Within GGA-PBEsol, ordered Rb₀.₅Li₀.₅F in No. 15 (remark: doubtful) is found to have a hole mass (harmonic mean over directions) of 6.373 m_e.
Within rev-vdW-DF2, ordered MoS₀.₂₅Se₁.₇₅ in No. 6 is found to have a shortest distance from Se to its first shell of neighbours of 2.534 Å and a longest distance from Se to its first shell of neighbours of 2.548 Å.
Within CHGNet 0.3.0 (machine-learned potential), PtNi2Al3 in Fmm2 (-2.4% uniaxial strain along [100]) is found to have an energy relative to the unstrained cell of 3.251 meV/atom and a uniaxial stress, positive in tension of -3.248 GPa.
titanium monosilicide (TiSi) in No. 65 was studied in WC, where its density of states within about 0.2 eV of the Fermi level equals 0.576 states/eV per atom.
rocksalt lithium hydride (uniaxial strain ∥ [111]: -2%) was studied in GGA-PBE, where its lowest optical phonon at the zone centre (negative if imaginary) equals 606.9 cm⁻¹ and its mean electronic relative permittivity equals 4.421. Measurements on unstrained LiH (Fm-3m) find an electronic permittivity of 3.61.
Within r2SCAN+rVV10, Al₆Ni₂PtRh₃ in No. 99 (under biaxial strain of -2.25% in the (001) plane) is found to have a density of states within about 0.4 eV of the Fermi level of 0.343 states/eV per atom, an energy relative to the unstrained cell of 5.535 meV/atom and a mean in-plane stress, positive in tension of -3.301 GPa.
Within r²SCAN, palladium monosilicide (PdSi) in No. 216 (external pressure of 12 GPa) is found to have a density of states within about 0.2 eV of the Fermi level of 0.387 states/eV per atom and a mean Fermi velocity of 10.82 10⁵ m/s.
Within GGA-PBE, scandium aluminate (ScAlO₃) in No. 140 (lattice fixed to that of YAlO₃) (remark: doubtful) is found to have a hole mass (harmonic mean over directions) of 1.118 m_e.
Tl3AsS3 in R3m (-2% biaxial strain in the (11-20) plane) was studied in GW (G0W0 from PBE), where its theoretical band gap equals 1.3 eV.
MoSTe in No. 160 was studied in PBE+D2, where its theoretical band gap equals 0.4 eV.
Within r²SCAN, In₂Sn in No. 225 is found to have a volume of 31 Å³ per atom.
Ag3AuCu2Sn2 in Amm2 was studied in PET-OMat-S (machine-learned potential), where its volume equals 18 Å³ per atom.